{"compound": "NaVN2", "space_group": "No. 146", "method": "r2SCAN meta-GGA", "average volume per atom [Å3/atom]": 16}
{"compound": "Ni3Pt5", "space_group": "Im-3m", "method": "r2SCAN meta-GGA", "average volume per atom [Å3/atom]": 14}
{"compound": "actinium phosphide", "space_group": "No. 225", "method": "r2SCAN meta-GGA", "average volume per atom [Å3/atom]": 31}
{"compound": "CsTa6Te12", "space_group": "No. 2", "method": "r²SCAN+rVV10", "average volume per atom [Å3/atom]": 34}
{"compound": "Re24CuB32", "space_group": "No. 164", "system": "without spin polarization", "method": "r2SCAN meta-GGA", "average volume per atom [Å3/atom]": 10}
{"compound": "Ga3F8", "space_group": "No. 15", "method": "r2SCAN meta-GGA", "average volume per atom [Å3/atom]": 12}
{"compound": "cubic perovskite CsCdBr3", "space_group": "Pm-3m", "method": "r²SCAN+rVV10", "average volume per atom [Å3/atom]": 33, "measured": "volume = 30.28 Å³/atom (diffraction)"}
{"compound": "HgCdTe2", "space_group": "I-42d", "method": "r²SCAN+rVV10", "average volume per atom [Å3/atom]": 35}